C28H18N6 (P-1): theory against experiment

Volume. Calculations give 9.38 Å³/atom with r2SCAN+rVV10, 9.646 Å³/atom with rVV10, 9.921 Å³/atom with HSE06+D3 and 9.572 Å³/atom with r2SCAN+D3(BJ). Experiment gives 10.11 Å³/atom (273 K, diffraction).